Computed values

formula  space group  case  theory  remark  volume [Å³ per atom]  experiment
scheelite-type yttrium vanadate  -  -  PET-MAD-S 1.6 (machine-learned potential)  -  11.8  YVO4 (I41/amd): volume = 13.28 Å³/atom (diffraction)
NaCl-type lanthanum monophosphide  -  (001)-plane biaxial strain: -1.2%  PBEsol  -  26.2  unstrained LaP (Fm-3m): volume = 27.18 Å³/atom (diffraction)
MnFeCo  Fmm2  -  PBE  -  10.8  -
SnSi2Ge3  P3m1  under uniaxial strain of +0.5% in the [0001] direction  GFN1-xTB (tight binding)  -  24.7  -
RhPtO4  Pmmm  -  PBE  -  11.0  -
B1 hafnium monocarbide  -  -  PBE  -  12.6  -
ZrTiS4  P-3m1  -  optB88-vdW  -  21.1  -
Zn2Hg2S2TeSe  Pm  -1.5% biaxial strain in the (001) plane  Stillinger-Weber (force field)  -  24.9  -
Cd3SSeTe  Imm2  -1% biaxial strain in the (001) plane  PBE  -  30.3  -
MgScSe2I  I-4m2  at a pressure of 3 GPa  PBEsol  -  27.1  -
ScInO3  R32  under uniaxial strain of +1% in the [1-100] direction  PBEsol  -  12.2  -
AlN (aluminium nitride)  F-43m  -  r²SCAN  -  10.4  AlN (P63mc): volume = 10.43 Å³/atom (diffraction)
TiWAl2  P4/mmm  -  PET-OMat-S (machine-learned potential)  -  15.8  -
pseudobrookite-type magnesium dititanate  -  (100)-plane biaxial strain: +2%  PET-OMAD-S (machine-learned potential)  -  11.6  unstrained MgTi2O5 (Cmcm): volume = 11.37 Å³/atom (diffraction)
HfTa4C5 (tetratantalum hafnium pentacarbide)  Immm  under uniaxial strain of +1% in the [001] direction  MACE-MPA-0 (machine-learned potential)  -  11.4  -
CoPt3Al6  P3m1  -  PET-OMat-S (machine-learned potential)  -  15.6  -
WAg  Pm-3m  -  LAK  -  17.0  -
CaO (calcia)  -  (001)-plane biaxial strain: +2%  rigid-ion Morse (force field)  -  14.1  unstrained CaO (Fm-3m): volume = 13.92 Å³/atom (298 K, diffraction)
Na2AuAlCl6  P4/mmm  -  LDA  -  24.0  -
GdGa  Cmcm  (001)-plane biaxial strain: +1%  PET-OMat-S (machine-learned potential)  -  25.0  -
In4P3As  Cm  -  PBEsol  -  26.1  -
SnSi2CGe2  P3m1  -  rev-vdW-DF2  -  18.4  -
Ca4Ni19In5  Pm  -  PBE  -  14.9  -
PtLi3Sn4  P2/m  -  LDA  -  20.5  -
Mg6SSe3Te2  P3m1  -  PBEsol  -  27.7  -
Sn2GeSiO8  Cmm2  under uniaxial strain of -3% in the [001] direction  rigid-ion Morse (force field)  -  10.2  -
W2MoS6  P3m1  +1.5% biaxial strain in the (0001) plane  r²SCAN+D3(BJ)  -  18.3  -
Ta3Nb5N8  Imm2  under uniaxial strain of -2.4% in the [001] direction  PET-OMAD-S (machine-learned potential)  -  10.3  -
MgPbSSe  P3m1  -  r²SCAN  -  30.5  -
InGaAl2Sb4  P-4m2  under uniaxial strain of +2% in the [110] direction  PBE  -  31.9  -
RbKCu2O4  Amm2  +0.8% biaxial strain in the (001) plane  MACE-MPA-0+D3(BJ) (machine-learned potential)  doubtful: it relaxed to a cell whose proportions differ from the given one's by over 8%  18.3  -
ScAlN2  P-3m1  -  PET-OMAD-S (machine-learned potential)  -  9.7  -